Calculated properties

formula & symmetry & case & method & result & lab value \\
\hline
As$_6$In$_7$P & R3m & - & HSE03 & calculated VBM–CBM gap 0.33 eV & - \\
CdMnSSe & Pmm2 & ferromagnetic & LDA & total magnetic moment per atom 1.24 Bohr magnetons per atom & - \\
GeF4 & C2/c & +3% biaxial strain in the (010) plane & r2SCAN+D3(BJ) & volume per atom 14.5 Å3/atom & unstrained GeF4 (I-43m): volume = 16.50 Å³/atom (diffraction) \\
AlCu$_2$GaY & I4mm & at p = 5 GPa & vdW-DF2 & density of states N(E) averaged over approximately E$_F$ ± 0.2 eV 0.532 states/eV per atom & - \\
Co$_2$Cu$_2$Ni$_3$ & R3m & - & PBEsol & calculated VBM–CBM gap 0.00 eV & - \\
C$_{18}$H$_{10}$Cl$_2$N$_2$O$_4$ & P2$_1$/c & at p = 4 GPa & BEEF-vdW & volume per atom 9.3 Å3/atom & C18H10Cl2N2O4 (P21/c) at ambient pressure: volume = 10.73 Å³/atom (300 K, diffraction) \\
B$_2$Ga$_2$N$_3$Sb & P3m1 & fixed Ga$_2$B$_2$N$_3$As cell & HSE06 & density of states N(E) averaged over approximately E$_F$ ± 0.2 eV 0.137 states/eV per atom & - \\
Fe2C & I4/mcm & - & LDA & total magnetic moment per atom 0.81 Bohr magnetons per atom & Fe2C (ε): saturation moment per atom = 1.15 μB \\